Calculated properties

With EAM (force field), we obtain for Fe<sub>3</sub>Co<sub>2</sub>Ni (space group P-3m1, trigonal) a bulk modulus B of 168 GPa. Calculations on Ti<sub>3</sub>GeO (space group Pm-3m, cubic) with DFT-HSE06 (remark: doubtful) yield a bulk modulus B of 140 GPa. Calculations on MoTa2Se4 (space group C2/m) with PET-OMat-S (machine-learned potential) yield a bulk modulus B of 98 GPa. With PET-OMat-S (machine-learned potential), we obtain for CrRu<sub>2</sub>MgZn (space group Pmmn, orthorhombic) a bulk modulus B of 119 GPa. With MACE-MPA-0 (machine-learned potential), we obtain for LaCoSn (space group P4/nmm) a bulk modulus B of 55 GPa. With DFT-PBEsol, we obtain for Al<sub>5</sub>Sb<sub>4</sub>As (space group R-3m, rhombohedral) a bulk modulus B of 71 GPa. With Stillinger-Weber (force field), we obtain for Cd<sub>2</sub>ZnS<sub>3</sub> (space group Cc, monoclinic) a bulk modulus B of 66 GPa. Calculations on Zn2SnPbAs4 (space group Ama2) with SevenNet-0 (machine-learned potential) yield a bulk modulus B of 49 GPa. Calculations on IrCo<sub>2</sub>NiAl<sub>4</sub> (space group R-3m, rhombohedral) with MACE-MPA-0 (machine-learned potential) yield a bulk modulus B of 194 GPa. Calculations on Hf<sub>2</sub>Ti<sub>2</sub>C<sub>3</sub>O (space group R-3m, rhombohedral) (at 15 GPa) with DFT-PBEsol yield a bulk modulus B of 299 GPa. With DFT-r2SCAN, we obtain for LaAsO3 (space group R3m) a bulk modulus B of 49 GPa. With PET-OMAD-S (machine-learned potential), we obtain for Pt2CuZn (space group Pmmm) a bulk modulus B of 195 GPa. With DFT-PBEsol, we obtain for Al<sub>7</sub>PSb<sub>6</sub> (space group I-4m2, tetragonal) a bulk modulus B of 57 GPa. With DFT-PBEsol, we obtain for Ta8Pt (space group I4/mmm) a bulk modulus B of 222 GPa. With DFT-r2SCAN, we obtain for MgIn<sub>2</sub>P<sub>2</sub> (space group P6<sub>3</sub>/mmc, hexagonal) a bulk modulus B of 63 GPa. Calculations on Co<sub>4</sub>Ni (space group Immm, orthorhombic) with EAM (force field) yield a bulk modulus B of 220 GPa. With DFT-PBEsol, we obtain for YIn<sub>3</sub>AlN<sub>5</sub> (space group R3m, rhombohedral) a bulk modulus B of 137 GPa. Calculations on HfIr3 (space group Pm-3m) with PET-OMat-S (machine-learned potential) yield a bulk modulus B of 271 GPa. In the lab, it shows a bulk modulus of 297.9 GPa (sound velocity). With DFT-PBEsol, we obtain for Co<sub>6</sub>PtGe<sub>4</sub> (space group P3m1, trigonal) a bulk modulus B of 186 GPa. Calculations on HfIr<sub>2</sub>Cu (space group P4/mmm, tetragonal) with PET-MAD-S 1.6 (machine-learned potential) yield a bulk modulus B of 236 GPa. With PET-OMat-S (machine-learned potential), we obtain for MnNiGe4 (space group P4/mmm) a bulk modulus B of 111 GPa. Calculations on elemental tin (Sn) (space group P6<sub>3</sub>/mmc, hexagonal) with DFT-r2SCAN yield a bulk modulus B of 43 GPa. Experimentally, Sn (β, I41/amd) has a bulk modulus of 58.2 GPa (293 K). Calculations on Zr<sub>3</sub>ReAl<sub>3</sub>Si<sub>2</sub> (space group P-62m, hexagonal) with DFT-HSE06 yield a bulk modulus B of 130 GPa. With EAM (force field), we obtain for Ta<sub>2</sub>Mo<sub>5</sub> (space group R-3m, rhombohedral) a bulk modulus B of 242 GPa. With DFT-r2SCAN, we obtain for radium oxide (RaO) (space group Fm-3m, cubic) a bulk modulus B of 68 GPa. With PET-OMat-S (machine-learned potential), we obtain for CsNa<sub>2</sub>BiSe<sub>4</sub> (space group I-42m, tetragonal) a bulk modulus B of 15 GPa. With PET-OMat-S (machine-learned potential), we obtain for Ti2Mn4Al3 (space group P-3m1) a bulk modulus B of 146 GPa. Calculations on CsKZn<sub>2</sub>P<sub>2</sub> (space group P-3m1, trigonal) (lattice fixed to that of CsKZn<sub>2</sub>As<sub>2</sub>) with DFT-PBEsol yield a bulk modulus B of 26 GPa. With PET-MAD-S 1.6 (machine-learned potential), we obtain for Sr<sub>4</sub>BaS<sub>5</sub> (space group I4/m, tetragonal) a bulk modulus B of 51 GPa. Calculations on YGa<sub>2</sub> (space group I4<sub>1</sub>/amd, tetragonal) with DFT-PBEsol yield a bulk modulus B of 84 GPa. With DFT-r2SCAN, we obtain for BeCo<sub>2</sub>Si (space group P4/mmm, tetragonal) a bulk modulus B of 240 GPa. Calculations on ScCrIr<sub>6</sub> (space group P4/mmm, tetragonal) with DFT (LDA) yield a bulk modulus B of 328 GPa.